Crystal, Symmetry, System, Functional, Result, observed
Bi2GaAsTe6, "R3, No. 146", -, r2SCAN+rVV10, density 6.52 g/cm³; energy relative to competing phases 20 meV atom⁻¹; E_coh per atom 2.84 eV per atom, -
Cs3CuO3, P21/c, -, r2SCAN+U, "a-axis lattice thermal conductivity κ_lat at 300 K (r2SCAN+U, phonon BTE) 0.59 W/m-K; lattice thermal conductivity along the b axis at 300 K (BTE, r2SCAN+U) 0.46 W/m-K; r²SCAN+U Boltzmann transport lattice thermal conductivity κ_lat along [001] at 300 K 0.53 W/m-K; lattice thermal conductivity along the most conductive direction at 300 K (BTE, r2SCAN+U) 0.59 W/m-K; thermal-conductivity-weighted median phonon mean free path Λ50 at 300 K (Boltzmann transport, r2SCAN with Hubbard U) 3.1 nm; directionally averaged isotopically pure lattice thermal conductivity κ_lat at 300 K from the Boltzmann transport equation with r²SCAN+U 0.53 W/m-K", -
Zr3GeC, Cmcm, spin-orbit: if heavy, r²SCAN, "r2SCAN resistivity of a square wire of width 8 nm at 300 K, including any spin-orbit correction 26.1 μΩ-cm", -
6H-GaP, P63mc, -, harmonic phonons in HSE06 (as a correction to r2SCAN's), "lowest ω_opt(Γ) from HSE06 (< 0 if imaginary) 53 cm^-1; ω_max(Γ) (HSE06, no LO-TO splitting) 398 cm^-1; HSE06 frequency of the lowest cell-doubling zone-boundary mode (imaginary modes shown as negative) 29 cm^-1; HSE06 most negative phonon frequency (0 if no imaginary modes) 0 cm^-1; highest phonon wavenumber from the HSE06 hybrid functional 401 cm^-1; HSE06 mean phonon frequency ⟨ω⟩ 252 cm^-1", GaP (F-43m): highest zone-centre phonon = 364.2 cm⁻¹ (far-infrared ellipsometry)
Te8Se, "C2, No. 5", "temperature: 300, bands: hse06, carriers: holes, doping: 19", "AMSET without the carriers' screening of phonons (r2SCAN's bands fitted to HSE06's, with spin-orbit coupling)", "relative contribution of polar optical phonons to hole scattering in the pure crystal at 300 K 56 %; inverse hole lifetime due to polar phonons in the impurity-free crystal at 300 K 20.0 per ps; electrical conductivity σ computed with AMSET for 10¹⁹ cm⁻³ hole doping at 300 K 186 S/cm; p-type Seebeck coefficient S (10¹⁹ cm⁻³, 300 K, AMSET) 237 μV/K", -
ReB2-type RuB2, -, (10-10) facet, r²SCAN, surface energy γ 2.33 J/m², -
TiWO4, "P21/m, No. 11", (10-1) facet, r²SCAN, electron work function 5.63 eV, -
AgTe4, "R-3m, No. 166", -, rev-vdW-DF2, net magnetic moment μ 0.00 μB/atom, -